DFT results

TiAg [Fd-3m, #227] was studied in DFT (PBEsol) (remark: doubtful: the cell isn't fully relaxed), where its formation energy per atom equals 0.23 eV per atom. In the lab, TiAg (P4/nmm) shows a formation enthalpy of -3.199 kJ/mol (powder, direct synthesis calorimetry).
WC [P4/nmm, #129] was studied in DFT-LDA (remark: doubtful: it includes the strain energy of another functional's geometry), where its formation energy per atom equals 0.18 eV per atom. Experimentally, WC (P-6m2) has a formation enthalpy of -38.09 kJ/mol (298 K).
Rb2AsSiH [P21/m] was studied in TPSS (remark: doubtful: it includes the strain energy of another functional's geometry), where its formation energy per atom equals -0.28 eV per atom.
Cs$_{2}$TiWN$_{4}$ [I-4, #82] was studied in DFT (r2SCAN), where its formation energy per atom equals -1.01 eV per atom.
Within r2SCAN+rVV10, ZrTaSnTe$_{6}$ [Cm, #8] is found to have a formation energy per atom of -0.53 eV per atom.
La$_{3}$Cu [Imm2, #44] was studied in DFT (PBEsol), where its formation energy per atom equals -0.01 eV per atom.
Within DFT (PBEsol), Pb2Sn2ZnS5 [R3m] is found to have a formation energy per atom of -0.47 eV per atom.
Within DFT (PBEsol), Hf$_{3}$Mn$_{2}$Ag [P4/mmm, #123] is found to have a formation energy per atom of -0.15 eV per atom.
Within DFT (PBEsol), Y3TiO [Pm-3m] is found to have a formation energy per atom of -1.09 eV per atom.
ordered Sr$_{2}$Li$_{2}$As$_{0.5}$P$_{0.5}$Bi [P-6m2, #187] was studied in PET-MAD-S 1.6 (machine-learned potential), where its formation energy per atom equals -1.07 eV per atom.
CoRh$_{3}$P$_{4}$S$_{4}$ [R3, #146] was studied in hybrid DFT (HSE06), where its formation energy per atom equals -0.86 eV per atom.
Within hybrid DFT (HSE06), WHfTe4 [Cm] (remark: doubtful: it includes the strain energy of another functional's geometry) is found to have a formation energy per atom of -0.36 eV per atom.
L12 PdCu$_{3}$ [Pm-3m, #221] was studied in DFT-LDA, where its formation energy per atom equals -0.08 eV per atom.
Within vdW-DF-C09, Cd$_{4}$Bi$_{2}$O [I4/mmm, #139] is found to have a formation energy per atom of -0.22 eV per atom.
ordered MoReS$_{2.5}$Te$_{1.5}$ [P3m1, #156] was studied in optB88-vdW (remark: doubtful: it includes the strain energy of another functional's geometry), where its formation energy per atom equals -0.39 eV per atom.
Within SG4, Pd$_{2}$Se$_{3}$ [R-3m, #166] (remark: doubtful: it includes the strain energy of another functional's geometry) is found to have a formation energy per atom of -0.30 eV per atom.